First-principles data

At the DFT (LDA) level, a 2D slab of PdTa2S6 (remark: doubtful) shows a density of states within about 0.4 eV of the Fermi level of 0.124 states/eV per atom.

According to DFT (LDA), a (0001)-oriented surface of 2H-Au (d_slab = 9.6 Å) (remark: doubtful: it includes the strain energy of another functional's geometry) has a surface energy of 1.2 J/m². In experiments on Au (fcc, Fm-3m), the mean surface energy is 1.4 J/m².

According to HSE06@PBE, a sheet of BiSbSe2Te in R3m (2 layers) has a calculated band gap of 1.1 eV. In the lab, bulk BiSbSe2Te (alloy, R-3m) shows a band gap of 0.26 eV (5 K, onset of infrared transmittance).

At the PW91 level, HfTiGe2Si2 in C2 shows a density of states within about 0.2 eV of the Fermi level of 0.353 states/eV per atom.

According to SevenNet-l3i5 (machine-learned potential), inverse perovskite Sc3InN has a bulk modulus of 92 GPa.

At the DFT (r2SCAN) level, neutral H_i in W2SeTe3 in Pm (24-atom supercell, referenced to the pure elements) (remark: doubtful: it includes the strain energy of another functional's geometry) shows a defect formation energy of 0.8 eV.

According to SevenNet-0 (machine-learned potential), a (010)-oriented surface of LaYO3 in C2/m (d_slab = 7.6 Å) has a surface energy of 1.0 J/m².

According to DFT-PBE, VMoN2 in P-3m1 has a density of states within about 0.2 eV of the Fermi level of 0.494 states/eV per atom and a mean Fermi velocity of 4.748 10⁵ m/s.

According to PBE+D3(BJ), neutral In_i in zinc-blende InAs (32-atom host supercell) has a calculated gap between filled and empty levels of 0.000 eV.

At the DFT-PBEsol level, periclase (MgO) shows a calculated band gap of 4.6 eV. Experimentally, it has a band gap of 7.77 eV (reflectance).

According to PET-OMat-S (machine-learned potential), MgCd2ZnTe4 in I-4 has an elastic constant C44 of 20.49 GPa.

At the optB88-vdW level, Pb_Ga (site 1 of 4) in Ga4TeSe2S in P3m1 (substitution level 1/16) shows a calculated gap between filled and empty levels of 0.000 eV.

According to vdW-DF, a 2D slab of tetragonal LaOBiS2 (1L) has an electron affinity of 4.2 eV.

According to DFT-PBE, a (110)-oriented surface of chalcopyrite CdGeP2 (d_slab = 8.1 Å) has an electron affinity of 4.4 eV. In experiments on CdGeP2 (chalcopyrite, I-42d), the electron affinity is 3.98 eV.

According to hybrid DFT (HSE06), the (11-20) surface of Ga2AlAs3 in P3m1 (10.1 Å film) has an ionization potential of 5.5 eV.

According to DFT (LDA), a (0001)-oriented surface of lonsdaleite (C) (film thickness: 8.3 Å, termination: H) has an ionization potential of 3.6 eV.

At the PET-MAD-S 1.6 (machine-learned potential) level, Hg2SSe in P3m1 shows a volume of 28 Å³ per atom.

At the DFT (LDA) level, the (11-20) surface of CuPt-ordered Ga2PAs in R3m (3.9 Å film) shows an ionization potential of 5.5 eV.

At the DFT-PBEsol level, a (101)-oriented surface of Co2NiSi6 in I4/mmm (d_slab = 3.7 Å) shows a density of states within about 0.2 eV of the Fermi level of 0.486 states/eV per atom.

At the DFT (LDA) level, a (11-20)-oriented surface of trigonal BaSi2 in P-3m1 (d_slab = 10.2 Å) (remark: doubtful: it includes the strain energy of another functional's geometry) shows a surface energy of 0.7 J/m².

According to LAK, Hf2Zr3TaN6 in P3m1 has a density of states within about 0.4 eV of the Fermi level of 0.271 states/eV per atom.

At the DFT-PBE level, Sn6Ge5Si in P1 shows a density of states within about 0.4 eV of the Fermi level of 0.107 states/eV per atom.

According to PET-OMat-S (machine-learned potential), a (11-20)-oriented surface of AuPdSn2 in P-3m1 (d_slab = 4.2 Å) has a surface energy of 0.6 J/m².

According to DFT-PBE, Ta2AsP in P-6m2 has a density of states within about 0.4 eV of the Fermi level of 0.176 states/eV per atom.

At the DFT (r2SCAN) level, Sn_Mg in MgSiO3 ilmenite (substitution level 1/14) shows a substitution energy of 7.2 eV.

At the hybrid DFT (HSE06) level, a (11-20)-oriented surface of 2H delafossite AgCoO2 (d_slab = 7.1 Å) shows an ionization potential of 5.7 eV.

At the DFT (LDA) level, neutral H_i in Cd2STe in P3m1 (36-atom host supercell) shows a calculated gap between filled and empty levels of 0.000 eV and a calculated widest gap near the Fermi level of 0.284 eV.

According to DFT (r2SCAN), a (010)-oriented surface of HfZrSe4 in P21/m (d_slab = 7.9 Å) has an electron affinity of 4.4 eV.

According to DFT-PBEsol, neutral Al_Rh in CsCl-type AlRh (32-atom host supercell) has a mean outward shift of the defect site's first shell of neighbours of 0.059 Å and a largest shift of a host atom of 0.059 Å.

According to DFT (LDA), a (100)-oriented surface of SrCuNiAs2 in I-4m2 (d_slab = 4.1 Å) (remark: doubtful) has a density of states within about 0.2 eV of the Fermi level of 0.338 states/eV per atom.

At the PET-OMAD-S (machine-learned potential) level, Sn2S3Se in Ima2 shows a volume of 24 Å³ per atom.

At the DFT-PBEsol level, Na2AgAl3O6 in C2/m shows a hole mass (harmonic mean over directions) of 1.064 m_e, a shear modulus (Hill average) of 70.37 GPa, a Young's modulus (Hill average) of 182.0 GPa and a highest zone-centre vibration of the computed cell of 622.2 cm⁻¹.